Calculated properties

SevenNet-l3i5 (machine-learned potential) predicts that K₂GeCl₆ (I4/m) has a V/N of 28 Å^3/atom.
HSE06+D3(BJ) gives W₃S₂Se₂Te₂ (P3m1) (-2% (0001) biaxial strain) a V/N of 19 Å^3/atom.
r²SCAN predicts that CaCuSbTe₃ (P2₁/m) has a V/N of 30 Å^3/atom.
r²SCAN gives YGe₃ (Cmcm) a V/N of 21 Å^3/atom.
r²SCAN+D3(BJ)-ATM gives C₆H₂B₂Cl₂O₄ (P-1) (at 2 GPa) a V/N of 11 Å^3/atom. In experiments on C6H2B2Cl2O4 (P-1) at ambient pressure, the volume is 13.04 Å³/atom (100 K, diffraction).
r²SCAN+rVV10 gives C₂H₆Br₅SeTa (Cmc2₁) (+1.6% (100) biaxial strain) a V/N of 20 Å^3/atom.
r²SCAN-L gives CdZn₂S₂Se (R3m) a V/N of 23 Å^3/atom.
r²SCAN+D3(BJ)-ATM gives C6BrCl2N3O6 (C2) (at 1.5 GPa) a V/N of 15 Å^3/atom.
LDA gives Ag₃C (P6₃22) a V/N of 14 Å^3/atom.
r²SCAN gives orthorhombic dinickel germanide a V/N of 12 Å^3/atom.
PET-OMAD-S (machine-learned potential) gives Y2Hg2In (P4/mbm) a V/N of 25 Å^3/atom.
rVV10 predicts that C₁₀H₈As₃O₆Nb (C2) has a V/N of 14 Å^3/atom.